DFT results

PBE predicts that Al8 Ba1 Sr1 in Cmmm (remark: doubtful) has a Voigt–Reuss–Hill shear modulus of 42.26 GPa, a polycrystalline Young's modulus (Hill) of 100.4 GPa, a ν (Hill average) of 0.188, a longitudinal sound speed in the polycrystalline material of 5.881 km/s, a transverse elastic wave velocity in the polycrystal of 3.645 km/s and a Debye characteristic temperature from elastic data of 420.7 K.
PBEsol predicts that chalcopyrite CuBS2 (+1% biaxial strain in the (001) plane) has a unit-cell parameter a of 4.987 angstrom, a c-axis lattice parameter of 8.908 angstrom, a ρ_calc of 4.151 g cm⁻³, an average distance from each atom to its closest neighbor of 2.018 angstrom, a minimum first-shell distance around S of 1.941 angstrom and a longest S bond length in the first coordination shell of 1.941 angstrom. Experimentally, unstrained CuBS2 (I-42d) has a = 5.044, c = 8.947 Å (powder X-ray diffraction).
SevenNet-l3i5 (machine-learned potential) predicts that Al4 Cu1 Ru1 in I422 (+1% uniaxial strain along [110]) has a volume of 15.6 Å³/atom.
PET-OMAD-S (machine-learned potential) gives Ga2NAs in P3m1 (-0.5% biaxial strain in the (10-10) plane) a volume of 16.6 Å³/atom.
PBE+D3(BJ) predicts that Cd3 S1 Se2 in R3 (+3% biaxial strain in the (0001) plane) has a directional harmonic mean hole mass ⟨1/m_h*⟩⁻¹ of 0.208 m₀.
PET-MAD-S 1.6 (machine-learned potential) predicts that Li1 N1 Zn1 in P4/nmm has an energy per atom referenced to the F-43m atomic arrangement of 82.03 meV per atom.
PBEsol gives Ge2 Ta1 in I4/mmm (+2% uniaxial strain along [100]) a volume of 16.0 Å³/atom. In the lab, unstrained Ge2 Ta1 (P6222) shows a volume of 15.79 Å³/atom (diffraction).
PBE+D3(BJ) predicts that La1 Te2 in Pa-3 (remark: doubtful) has a density of electronic states g(E) within roughly 0.4 eV on either side of the Fermi level of 0.855 states/eV per atom.